{"compound": "tetragonal NbW₇", "space_group": "P4/mmm", "system": "under 4 GPa pressure", "method": "DFT-r2SCAN", "lattice constant a [Å]": 4.483, "lattice constant c [Å]": 6.330, "density [g/cm³]": 18.01, "mean distance to the nearest neighbour [Å]": 2.740, "shortest distance from W to its first shell of neighbours [Å]": 2.737, "longest distance from W to its first shell of neighbours [Å]": 2.751}
{"compound": "orthorhombic AgZn₅", "space_group": "Cmmm", "system": "(001) biaxial strain, ε = -2.4%", "method": "DFT-r2SCAN", "lattice constant a [Å]": 3.777, "lattice constant b [Å]": 11.54, "lattice constant c [Å]": 3.959, "density [g/cm³]": 8.366, "mean distance to the nearest neighbour [Å]": 2.666, "shortest distance from Zn to its first shell of neighbours [Å]": 2.635}
{"compound": "trigonal Ge₃S₂Te₄", "space_group": "P3m1", "system": "(0001) biaxial strain, ε = -1%", "method": "r²SCAN+rVV10", "lattice constant a [Å]": 3.631, "lattice constant c [Å]": 19.75, "density [g/cm³]": 5.835, "mean distance to the nearest neighbour [Å]": 2.649, "shortest distance from Ge to its first shell of neighbours [Å]": 2.475, "longest distance from Ge to its first shell of neighbours [Å]": 2.784}
{"compound": "trigonal NiTi", "space_group": "P31m", "system": "-2% strain applied along the [0001] axis", "method": "DFT-PBEsol", "lattice constant a [Å]": 7.219, "lattice constant c [Å]": 5.180, "density [g/cm³]": 6.812, "mean distance to the nearest neighbour [Å]": 2.460, "shortest distance from Ni to its first shell of neighbours [Å]": 2.415, "longest distance from Ni to its first shell of neighbours [Å]": 2.818, "expt.": "unstrained NiTi (phase not stated): density 6.5 g/cm³ (shape-memory alloy)"}
{"compound": "SiGe", "space_group": "P4122", "method": "DFT-r2SCAN", "lattice constant a [Å]": 5.548, "lattice constant c [Å]": 5.548, "density [g/cm³]": 3.918, "mean distance to the nearest neighbour [Å]": 2.385}
{"compound": "AgBiTe2", "space_group": "R3m", "method": "DFT-PBEsol", "lattice constant a [Å]": 4.769, "lattice constant c [Å]": 21.84, "density [g/cm³]": 6.627, "mean distance to the nearest neighbour [Å]": 2.836, "shortest distance from Bi to another atom [Å]": 2.911, "expt.": "AgBiTe2 (phase not stated): density 8.14 g/cm³ (X-ray density)"}
{"compound": "LiPt2", "space_group": "Fd-3m", "method": "DFT-PBEsol", "lattice constant a [Å]": 7.343, "density [g/cm³]": 13.32, "mean distance to the nearest neighbour [Å]": 2.746, "expt.": "a = 7.6 Å (diffraction)"}
{"compound": "trigonal HfTi₂Te₆", "space_group": "P3̄1m", "system": "P3̄1m configuration, 67% heteroatomic pairs", "method": "r²SCAN+D3(BJ)", "lattice constant a [Å]": 6.662, "lattice constant c [Å]": 6.582, "density [g/cm³]": 6.826, "mean distance to the nearest neighbour [Å]": 2.788}
{"compound": "orthorhombic Zn₂PN₃", "space_group": "Cmc2₁", "system": "(001) biaxial strain, ε = +1%", "method": "DFT-HSE06", "lattice constant a [Å]": 9.455, "lattice constant b [Å]": 5.518, "lattice constant c [Å]": 4.892, "density [g/cm³]": 5.303, "mean distance to the nearest neighbour [Å]": 1.764, "shortest distance from N to its first shell of neighbours [Å]": 1.613, "expt.": "Zn2PN3 (Cmc21): a = 9.378, b = 5.477, c = 4.924 Å (powder X-ray diffraction, on the paper's own axes)"}
{"compound": "Pt5Ag3", "space_group": "Amm2", "system": "-0.5% biaxial strain in the (001) plane", "method": "DFT-r2SCAN", "lattice constant a [Å]": 2.761, "lattice constant b [Å]": 16.06, "lattice constant c [Å]": 5.703, "density [g/cm³]": 17.06, "mean distance to the nearest neighbour [Å]": 2.746, "shortest distance from Ag to its first shell of neighbours [Å]": 2.739}
{"compound": "monoclinic ordered Mg₃Pd₄Sb₀.₅As₀.₅", "space_group": "P2/m", "system": "(001) biaxial strain, ε = +1%", "method": "DFT-r2SCAN", "lattice constant a [Å]": 7.846, "lattice constant b [Å]": 4.534, "lattice constant c [Å]": 7.753, "density [g/cm³]": 7.653, "mean distance to the nearest neighbour [Å]": 2.705, "shortest distance from As to its first shell of neighbours [Å]": 2.663}
{"compound": "rhombohedral GeSbTe₃", "space_group": "R3m", "system": "(0001) biaxial strain, ε = +1.5%", "method": "r²SCAN+rVV10", "lattice constant a [Å]": 4.158, "lattice constant c [Å]": 30.81, "density [g/cm³]": 6.231, "mean distance to the nearest neighbour [Å]": 2.943, "shortest distance from Ge to its first shell of neighbours [Å]": 2.816, "longest distance from Ge to its first shell of neighbours [Å]": 3.135}
{"compound": "trigonal ordered HgS₀.₅Se₀.₅", "space_group": "P3m1", "method": "DFT-r2SCAN", "lattice constant a [Å]": 4.286, "lattice constant c [Å]": 7.021, "density [g/cm³]": 7.616, "mean distance to the nearest neighbour [Å]": 2.600}
{"compound": "La2Ni4Sb2CN", "space_group": "C2/m", "system": "+1.5% uniaxial strain along [010]", "method": "DFT-r2SCAN", "lattice constant a [Å]": 12.00, "lattice constant b [Å]": 4.020, "lattice constant c [Å]": 6.922, "density [g/cm³]": 7.782, "mean distance to the nearest neighbour [Å]": 2.134, "shortest distance from N to its first shell of neighbours [Å]": 1.889}
{"compound": "orthorhombic MnCo₂Ni₅", "space_group": "Cmmm", "method": "DFT-PBEsol", "lattice constant a [Å]": 4.897, "lattice constant b [Å]": 7.045, "lattice constant c [Å]": 4.904, "density [g/cm³]": 9.152, "mean distance to the nearest neighbour [Å]": 2.438}
{"compound": "monoclinic ZnNbVO₆", "space_group": "Cm", "system": "+1% strain applied along the [100] axis", "method": "DFT-HSE06", "lattice constant a [Å]": 9.637, "lattice constant b [Å]": 3.646, "lattice constant c [Å]": 6.540, "density [g/cm³]": 4.777, "mean distance to the nearest neighbour [Å]": 1.793, "shortest distance from O to its first shell of neighbours [Å]": 1.606}
{"compound": "C10H2CuF12O4", "space_group": "P-1", "system": "at 2 GPa", "method": "r²SCAN+D3(BJ)", "lattice constant a [Å]": 4.844, "density [g/cm³]": 2.668, "mean distance to the nearest neighbour [Å]": 1.298, "shortest distance from C to its first shell of neighbours [Å]": 1.073, "longest distance from C to its first shell of neighbours [Å]": 1.533, "expt.": "C10H2CuF12O4 (P-1): a = 5.53, b = 6.038, c = 11.266 Å (248 K, X-ray diffraction, on the paper's own axes)"}
{"compound": "rhombohedral Ga₄AlN₂As₃", "space_group": "R3m", "system": "under 10 GPa pressure", "method": "DFT-r2SCAN", "lattice constant a [Å]": 3.555, "lattice constant c [Å]": 44.53, "density [g/cm³]": 5.711, "mean distance to the nearest neighbour [Å]": 2.125}
{"compound": "trigonal Zr₂TiS₂Se₄", "space_group": "P3m1", "system": "(0001) biaxial strain, ε = +1%", "method": "r²SCAN+D3(BJ)", "lattice constant a [Å]": 3.709, "lattice constant c [Å]": 17.95, "density [g/cm³]": 4.741, "mean distance to the nearest neighbour [Å]": 2.610, "shortest distance from S to its first shell of neighbours [Å]": 2.571, "longest distance from S to its first shell of neighbours [Å]": 2.572}
{"compound": "trigonal PdAu₂In", "space_group": "P3m1", "method": "DFT-r2SCAN", "lattice constant a [Å]": 3.106, "lattice constant c [Å]": 8.710, "density [g/cm³]": 14.04, "mean distance to the nearest neighbour [Å]": 2.783, "shortest distance from In to its first shell of neighbours [Å]": 2.731, "longest distance from In to its first shell of neighbours [Å]": 3.106}
{"compound": "YVOSe2", "space_group": "C2/m", "system": "no spin", "method": "DFT-PBEsol", "lattice constant a [Å]": 11.43, "lattice constant b [Å]": 3.574, "lattice constant c [Å]": 8.255, "density [g/cm³]": 6.193, "mean distance to the nearest neighbour [Å]": 2.278}
{"compound": "Y3HfN4", "space_group": "Cmmm", "method": "DFT-r2SCAN", "lattice constant a [Å]": 6.785, "lattice constant b [Å]": 9.558, "lattice constant c [Å]": 3.370, "density [g/cm³]": 7.617, "mean distance to the nearest neighbour [Å]": 2.341}
{"compound": "orthorhombic BiMoN₃", "space_group": "Ama2", "system": "-2% strain applied along the [100] axis", "method": "DFT-HSE06", "lattice constant a [Å]": 3.687, "lattice constant b [Å]": 14.49, "lattice constant c [Å]": 5.764, "density [g/cm³]": 7.483, "mean distance to the nearest neighbour [Å]": 1.929, "shortest distance from N to its first shell of neighbours [Å]": 1.779}
{"compound": "C2H9N4O4P", "space_group": "Cc", "system": "at 2 GPa", "method": "HSE06+D3", "lattice constant a [Å]": 6.521, "lattice constant b [Å]": 6.461, "lattice constant c [Å]": 15.72, "density [g/cm³]": 1.862, "mean distance to the nearest neighbour [Å]": 1.138, "shortest distance from N to its first shell of neighbours [Å]": 1.011, "expt.": "C2H9N4O4P (Cc): a = 6.699, b = 6.842, c = 16.354 Å (single crystal, 293 K, single-crystal X-ray diffraction, on the paper's own axes)"}